Simulation summary

Task: estimate the rev-vdW-DF2 result for ordered Mg$_{0.25}$Zn$_{0.75}$Se (P$\bar{4}$3m).
Answer: hole effective mass (harmonic mean over directions) 0.254 m_e and enthalpy of mixing ΔH$_{mix}$ from the F$\bar{4}$3m end members ZnSe and MgSe 13.33 meV/atom

Task: estimate the rSCAN result for Ta substituting for Hf (site 1 of 2) in HfZrN2 (P-3m1) (16.7% Ta).
Answer: N(E) within ~0.4 eV of E$_F$ 0.320 states/eV per atom

Task: estimate the HSE06 result for tr6-calcium digermanide.
Answer: calculated energy band gap 0.00 eV

Task: estimate the PBE result for a neutral Be-on-Cr antisite in Be2Cr (P63/mmc) (36-atom cell) (remark: doubtful).
Answer: average outward relaxation of the first-neighbor shell around the defect 0.018 Å and largest atomic shift in the host crystal 0.070 Å

Q: What does PBE give for Li$_4$PbSe$_2$I$_2$ (P4/mmm) (remark: doubtful)?
A: The mean electronic dielectric constant ε$_∞$ is 5.676 and the long-wavelength index of refraction (isotropic average) is 2.382.

Q: What does PBE+D3(BJ) give for neutral Br on the Cl site in LiBiCl$_2$Br$_2$ (Cmmm) (24-atom cell, from the pure elements)?
A: The defect formation enthalpy ΔH$_f$ is 0.32 eV.

Task: estimate the PBEsol result for a (11$\bar{2}$0)-oriented film of aluminum nitride (AlN) (about 8 Å thick).
Answer: E$_{vac}$ − E$_{CBM}$ 3.02 eV

Q: What does r2SCAN give for a 2D form of boron nitride (BN) (Fmm2) (1 layer)?
A: The E$_{vac}$ − E$_{CBM}$ is 0.80 eV.
Measurements on BN (cubic, F-43m) find an electron affinity of -0.3 eV.

Task: estimate the PW91 result for ordered CsSnCl$_{1.5}$Br$_{1.5}$ (Amm2).
Answer: hole effective mass (harmonic mean over directions) 0.140 m_e

Task: estimate the PBE0@PBE result for the (001) surface of scheelite-type PbWO4 (I41/a) (6.0 Å film).
Answer: calculated E$_g$ (direct) 5.580 eV
Experimentally, bulk PbWO4 (I41/a) has a band gap of 4.7 eV (thermoluminescence and photocurrent).

Q: What does PET-OMat-S+D3(BJ) (machine-learned potential) give for a 2D form of BiSbS$_3$ (R3m) (2 layers)?
A: The cleavage energy is 0.32 J/m².

Q: What does MACE-MPA-0 (machine-learned potential) give for neutral Pt on the In site in intermetallic PtInGa (F$\bar{4}$3m) (24-atom cell, from the pure elements)?
A: The defect formation enthalpy ΔH$_f$ is 0.79 eV.

Task: estimate the SevenNet-l3i5 (machine-learned potential) result for the palladium platinum germanide Pd$_3$PtGe$_4$ (Pm).
Answer: average volume per atom 16.8 Å³ per atom

Q: What does PBE+D3(BJ) give for Bi$_4$AsTe$_3$SeBr (Cm)?
A: The average distance between Te and its 3 nearest neighbours is 3.041 Å and the average distance between Se and its 3 nearest neighbours is 2.955 Å.

Q: What does PBEsol give for the (010) intermetallic CoFe surface (Cmmm) (8.0 Å film)?
A: The N(E) within ~0.2 eV of E$_F$ is 0.886 states/eV per atom, the spin polarisation of the electronic states near the Fermi level is -68.42 % and the largest on-site spin moment is 2.837 Bohr magnetons.

Q: What does LDA give for GeSb$_2$Se$_2$Te$_2$ (R3m) (remark: doubtful: it includes the strain energy of another functional's geometry)?
A: The formation energy from the elements is -0.10 eV/atom.